Simulation summary

Formula, Space group, measured, Theory, V/N [Å3/atom]
DyHg3, P63/mmc, -, DFT-r2SCAN, 23.2
Ba3ZnO4, R-3c, -, r2SCAN+rVV10, 18.4
ScMoSi, P-62m, -, DFT-r2SCAN, 16.8
ordered Ba0.5Ca0.5O, I41/amd, -, DFT-r2SCAN, 17.6
CuHg2InSe4, I-42m, -, HSE06+D3, 25.9
GeMoO4, C2/m, -, r2SCAN+U, 10.4
SrBPO5, P3121, volume 11.75 Å³/atom (diffraction), DFT-r2SCAN, 11.6
Mg8Sc15InO32, R-3m, -, PBE0, 12.0
Ga5Sb3Te3, Pmm2, -, r2SCAN+rVV10, 29.9
Ag8InGa7O16, R-3m, -, DFT-HSE06, 12.4
ZnSnSbP, Cc, -, r2SCAN+rVV10, 26.4
Sc6Cu5Ge, Immm, -, DFT-r2SCAN, 17.2
Cs2PtSe2, Immm, -, r2SCAN+rVV10, 31.5
Y6Ir5, I4/mmm, -, DFT-r2SCAN, 21.6
LiNb2S4, P-3m1, -, DFT-r2SCAN, 17.8
In5Bi2Te, I4/mcm, -, r2SCAN+rVV10, 28.5
Mg3ZnTe4, P-43m, -, DFT-r2SCAN, 32.4
NiAl15Ge16O48, C2, -, DFT-r2SCAN, 11.7
ordered BiTe0.5S2.5, Pbam, -, r2SCAN+rVV10, 23.7
NaAg2SbO4, P4122, -, DFT-r2SCAN, 13.6
ZrZn2Sn, P4/mmm, -, DFT-r2SCAN, 18.1
GdMg2Ir, Cmcm, -, DFT-r2SCAN, 21.6
Nd5GeS4, I4/m, -, r2SCAN+rVV10, 24.5
gallium(III) antimonide-I, -, -, DFT-r2SCAN, 28.8